DFT results

RhPdAs (P4/nmm)
functional: HISS
electronic DOS in a window of about ±0.2 eV centered on the Fermi energy: 0.122 states/eV per atom

rock-salt neptunium arsenide
functional: HSE06
electronic DOS in a window of about ±0.2 eV centered on the Fermi energy: 0.636 states/eV per atom
spin polarization near the Fermi level: 70.77 %
largest local spin magnetic moment μ_spin: 3.434 Bohr magnetons
observed: ordered moment 2.5 μB (NaCl type, for Np)

BaIr2BAs (I4mm), +3.6% shear strain between [110] and [001]
functional: MS-B86bl
electronic DOS in a window of about ±0.2 eV centered on the Fermi energy: 0.277 states/eV per atom
elastic strain energy: 3.107 meV per atom
τ: 1.431 GPa

FePt₄Ni₂Pd (Pm, no. 6)
functional: AM05
electronic DOS in a window of about ±0.2 eV centered on the Fermi energy: 1.217 states/eV per atom
spin polarization near the Fermi level: -49.41 %
largest local spin magnetic moment μ_spin: 3.033 Bohr magnetons

Sr₂FePtO₆ (R3̄, no. 148), lattice fixed to that of Ca₂FePtO₆
functional: PBEsol
electronic DOS in a window of about ±0.2 eV centered on the Fermi energy: 0.265 states/eV per atom
spin polarization near the Fermi level: 57.66 %
largest local spin magnetic moment μ_spin: 2.722 Bohr magnetons

PbHgS₂ (P3m1, no. 156), lattice fixed to that of SnHgS₂
functional: LDA
electronic DOS in a window of about ±0.2 eV centered on the Fermi energy: 0.134 states/eV per atom

WNb₂Ge₂Si₄ (C2/m, no. 12), uniaxially strained by +3% along [001]
functional: PBEsol
electronic DOS in a window of about ±0.2 eV centered on the Fermi energy: 0.277 states/eV per atom
elastic strain energy: 13.90 meV per atom
tension-positive uniaxial stress: 9.890 GPa

D022 VPt₃
functional: WC
electronic DOS in a window of about ±0.2 eV centered on the Fermi energy: 0.937 states/eV per atom
average electron speed at the Fermi level: 3.083 10⁵ m/s
spin polarization near the Fermi level: 29.73 %
largest local spin magnetic moment μ_spin: 0.598 Bohr magnetons
observed: VPt3 (phase not stated): ordered moment 1 μB (for V, 1.7 K, atomically ordered)

FeO (P63/mmc)
functional: r2SCAN+SOC
electronic DOS in a window of about ±0.2 eV centered on the Fermi energy: 0.456 states/eV per atom
largest local spin magnetic moment μ_spin: 3.663 Bohr magnetons
maximum on-site orbital magnetic moment (absolute value): 0.054 Bohr magnetons
observed: FeO (Fm-3m): ordered moment 4.03 μB (for Fe, for the composition Fe₀.₉₉O, at 8 K, by neutron diffraction, on a powder)

U2Hf (P6/mmm)
functional: r²SCAN
electronic DOS in a window of about ±0.2 eV centered on the Fermi energy: 1.567 states/eV per atom
average electron speed at the Fermi level: 2.277 10⁵ m/s

Np₂Pd₂In (P4/mbm, no. 127)
functional: MS-B86bl
remark: not the ground state
electronic DOS in a window of about ±0.2 eV centered on the Fermi energy: 1.904 states/eV per atom
spin polarization near the Fermi level: 73.01 %
largest local spin magnetic moment μ_spin: 3.644 Bohr magnetons

YScTi₂V₂Ir₄ (C222, no. 21), (001) in-plane biaxial strain of -4.5%, no out-of-plane cell relaxation
functional: HISS
electronic DOS in a window of about ±0.2 eV centered on the Fermi energy: 0.397 states/eV per atom
elastic strain energy: 108.5 meV per atom
direction-averaged in-plane stress σip (positive for tension): -23.90 GPa

Ce2Ir3PdSi4 (P-4m2), at 10 GPa
functional: HSE12
electronic DOS in a window of about ±0.2 eV centered on the Fermi energy: 0.353 states/eV per atom
spin polarization near the Fermi level: 0.20 %
largest local spin magnetic moment μ_spin: 0.941 Bohr magnetons

Mg₂In₃ (R3̄m, no. 166), (112̄0) in-plane biaxial strain of -4.5%, no out-of-plane cell relaxation
functional: PBEsol
electronic DOS in a window of about ±0.2 eV centered on the Fermi energy: 0.334 states/eV per atom
elastic strain energy: 38.01 meV per atom
direction-averaged in-plane stress σip (positive for tension): -6.376 GPa

HgInAs (C2/m, no. 12), +2.4% [001] uniaxial strain, lateral dimensions fixed
functional: PBEsol
electronic DOS in a window of about ±0.2 eV centered on the Fermi energy: 0.342 states/eV per atom
tension-positive uniaxial stress: 2.033 GPa

Mo₂Co₅Ir (Amm2, no. 38)
functional: MS-PBEl
electronic DOS in a window of about ±0.2 eV centered on the Fermi energy: 0.601 states/eV per atom
spin polarization near the Fermi level: 20.46 %
largest local spin magnetic moment μ_spin: 1.082 Bohr magnetons

titanium monoselenide (P6₃/mmc, no. 194)
functional: v2-sregTM
electronic DOS in a window of about ±0.2 eV centered on the Fermi energy: 0.538 states/eV per atom

Ir₃Te₄ (R3̄m, no. 166), ε_biax = +1.6% in the (112̄0) plane
functional: v2-sregTM
electronic DOS in a window of about ±0.2 eV centered on the Fermi energy: 0.915 states/eV per atom

NbAg₂ (P6/mmm, no. 191)
functional: HSE06
electronic DOS in a window of about ±0.2 eV centered on the Fermi energy: 0.207 states/eV per atom
average electron speed at the Fermi level: 6.557 10⁵ m/s

Ga₄S₄SeTe (C2/m, no. 12)
functional: HSE06
electronic DOS in a window of about ±0.2 eV centered on the Fermi energy: 0.324 states/eV per atom

V₃B₂ (P4/mbm, no. 127), ε_biax = +0.8% in the (001) plane
functional: PBEsol
electronic DOS in a window of about ±0.2 eV centered on the Fermi energy: 0.393 states/eV per atom
elastic strain energy: 2.112 meV per atom
direction-averaged in-plane stress σip (positive for tension): 4.444 GPa

AuZn₃ (Pmm2, no. 25)
functional: HSE06
electronic DOS in a window of about ±0.2 eV centered on the Fermi energy: 0.188 states/eV per atom
average electron speed at the Fermi level: 14.26 10⁵ m/s

Ni2Cu3 (Immm), +2% biaxial strain in the (100) plane, other dimensions held
functional: PBEsol
electronic DOS in a window of about ±0.2 eV centered on the Fermi energy: 1.013 states/eV per atom
largest local spin magnetic moment μ_spin: 0.155 Bohr magnetons
elastic strain energy: 11.51 meV per atom
direction-averaged in-plane stress σip (positive for tension): 7.971 GPa

Co₂VSi₂ (I4/mmm, no. 139), lattice fixed to that of Co₂ZrSi₂
functional: LDA
electronic DOS in a window of about ±0.2 eV centered on the Fermi energy: 1.003 states/eV per atom
largest local spin magnetic moment μ_spin: 0.036 Bohr magnetons